orthorhombic Cu2CdO3 (Pmmn)
functional: LDA
remark: doubtful: a missing or small moment may come from starting with too little spin, or none
density of states within about 0.4 eV of the Fermi level: 0.282 states/eV per atom

zinc-blende ZnSe (F-43m), [110]–[001] shear strain: +3.38%
functional: vdW-DF-C09
energy relative to the unstrained cell: 2.776 meV/atom
shear stress: 1.119 GPa

rhombohedral ordered Mg0.4Cd0.6S0.6Te0.4 (R3m), uniaxially strained by -1.6% along [11-20]
functional: HSE06
lowest optical phonon at the zone centre (negative if imaginary): 25.77 cm⁻¹

monoclinic ordered HgTeSe1.5S0.5 (Cm), biaxially strained by +0.75% in the (001) plane
functional: r2SCAN+D3(BJ)
lattice constant a: 14.38 Å
lattice constant b: 3.975 Å
lattice constant c: 7.770 Å
density: 7.070 g/cm³
mean distance to the nearest neighbour: 2.555 Å
shortest distance from Se to its first shell of neighbours: 2.516 Å

tetragonal MgCaS2 (P4/mmm)
functional: PBEsol
bulk modulus: 68 GPa

rhombohedral Zn2CuCa (R3m)
functional: PBEsol
phonon-limited resistivity at 300 K: 12 μΩ cm

orthorhombic InLuOS (Cmme)
functional: SevenNet-0 (machine-learned potential)
lowest optical phonon at the zone centre (negative if imaginary): -108.4 cm⁻¹

MgHgCdS3 (Imm2)
functional: r2SCAN+D3(BJ)-ATM
static dielectric constant: 11

Ba2OsH6 (Fm-3m)
functional: r2SCAN+D3(BJ)-ATM
static dielectric constant: 10

monoclinic PbZn2SrTeSe3 (Pm)
functional: r2SCAN+rVV10
hole mass (harmonic mean over directions): 0.540 m_e

hexagonal Cu3Ti3SiGe2 (P-62m)
functional: LDA
density of states within about 0.2 eV of the Fermi level: 0.729 states/eV per atom

monoclinic SnCaCu2SSe3 (Cm)
functional: PBE0+SOC
volume: 25 Å³/atom

TiCu2Al (Fm-3m), -1% biaxial strain in the (110) plane
functional: PBEsol
volume: 13 Å³/atom
experimental value: unstrained TiCu2Al (Fm-3m): volume 13.66 Å³/atom (diffraction)

monoclinic ordered Rb0.5K0.5SbS2 (C2)
functional: HSE06
lowest optical phonon at the zone centre (negative if imaginary): 41.96 cm⁻¹

tetragonal B4P2BiSb (P-4m2)
functional: HSE06
volume: 15 Å³/atom

monoclinic ordered GeS0.5Te0.5 (Cm)
functional: PBEsol
remark: without LO-TO splitting
highest zone-center phonon frequency: 209 cm-1

rhombohedral ordered In0.2Al0.8N (R-3m)
functional: PET-MAD-S 1.6+D3(BJ) (machine-learned potential)
remark: without LO-TO splitting
highest zone-center phonon frequency: 796 cm-1

tetragonal In2ScYN4 (I4/mmm), at 4 gigapascals
functional: HSE06
change in volume: -2.023 %

hexagonal ZnLiAs (P63mc)
functional: r²SCAN
volume: 17 Å³/atom

Tl2HSBr (P21/m), -2% uniaxial strain along [100]
functional: PBEsol
energy relative to the unstrained cell: 0.692 meV/atom
uniaxial stress, positive in tension: -0.404 GPa

monoclinic WTiVSi6 (P2)
functional: optB88-vdW
density of states within about 0.2 eV of the Fermi level: 0.400 states/eV per atom

monoclinic ordered SrCaMgAs0.5P1.5 (Cm)
functional: HSE06
mean electron effective mass: 0.34 m_e

tetragonal RuTi2 (P4/mmm)
functional: r²SCAN
resistivity times mean free path, ρλ (along c): 16.75 10⁻¹⁶ Ω m²

orthorhombic ordered In0.25Ga0.5Al0.25As (Pmm2)
functional: PBEsol
remark: without LO-TO splitting
highest zone-center phonon frequency: 364 cm-1

tetragonal PbZnCu2Se4 (I-4), at 6 gigapascals
functional: r²SCAN
volume: 22 Å³/atom

AgInTe2 (I-42d), +0.75% uniaxial strain along [110]
functional: HSE06
remark: without LO-TO splitting
highest zone-center phonon frequency: 165 cm-1
experimental value: unstrained AgInTe2 (I-42d): highest zone-centre phonon 168 cm⁻¹ (far-infrared reflectivity)

tetragonal GaZnRh2 (P4/mmm)
functional: HSE06
elastic constant C13: 145.1 GPa
elastic constant C33: 298.4 GPa
elastic constant C44: 106.6 GPa
Poisson's ratio (Hill average): 0.294
longitudinal speed of sound in a polycrystal: 5.572 km/s
transverse speed of sound in a polycrystal: 3.009 km/s

hexagonal Ru5W (P-62m)
functional: PBEsol
volume: 14 Å³/atom

cubic IrNbSi (F-43m)
functional: optB88-vdW
hole mass (harmonic mean over directions): 0.376 m_e
shear modulus (Hill average): 80.34 GPa
Young's modulus (Hill average): 212.7 GPa
elastic constant C11: 285.3 GPa
elastic constant C12: 159.7 GPa

tetragonal Zn2CuPd (P4/mmm)
functional: HSE06
volume: 14 Å³/atom

NiAu5 (Cmmm)
functional: r²SCAN
remark: without LO-TO splitting
highest zone-center phonon frequency: 158 cm-1

rhombohedral LaCaAsTe (R3m)
functional: MVS
mean electron effective mass: 0.37 m_e